DFT results

At the MACE-MPA-0 (machine-learned potential) level, monoclinic ScBP₂ in No. 8 shows a volume of 16 Å³ per atom.
According to PBE, rhombohedral ordered Zr₀.₄Ti₀.₆N in No. 166 (+1% isotropic strain within the (0001) plane) has a lattice constant a of 3.145 Å, a lattice constant c of 37.67 Å, a density of 6.114 g/cm³, a mean distance to the nearest neighbour of 2.189 Å, a shortest distance from Ti to its first shell of neighbours of 2.162 Å and a longest distance from Ti to its first shell of neighbours of 2.182 Å.
According to PBE+U, tetragonal Ni₄GdSi₂ in No. 136 has an energy of formation of -0.6 eV per atom.
At the Tersoff (force field) level, trigonal ordered Ge₀.₂₅Si₀.₇₅ in No. 156 (-1% isotropic strain within the (101̄0) plane) shows an energy relative to the unstrained cell of 2.452 meV/atom and a mean in-plane stress, positive in tension of -1.932 GPa.
At the PBEsol level, orthorhombic Si₅CGe₄ in No. 44 shows a bulk modulus of 93 GPa.
According to LDA, CdI2-type CoBr₂ (with the lattice vectors of FeBr₂) has a largest spin moment on one atom of 2.430 μB. In experiments on unstrained CoBr2 (P-3m1), the ordered moment is 2.8 μB (for Co, neutron diffraction).
At the RPBE level, tetragonal Ti₂SrBaO₆ in No. 123 (under uniaxial strain of +2.4% in the [100] direction) shows a hole mass (harmonic mean over directions) of 1.239 m_e, an energy relative to the unstrained cell of 6.019 meV/atom and a uniaxial stress, positive in tension of 6.089 GPa.
At the PBE level, spinel In₂CdO₄ (+0.8% isotropic strain within the (001) plane) shows a density of 6.602 g/cm³, a mean distance to the nearest neighbour of 2.215 Å, a shortest distance from O to its first shell of neighbours of 2.211 Å, a longest distance from O to its first shell of neighbours of 2.239 Å and a strain normal to the (001) plane of -1.042 %. Experimentally, unstrained In2CdO4 (spinel, Fd-3m) has a density of 6.92 g/cm³ (powder).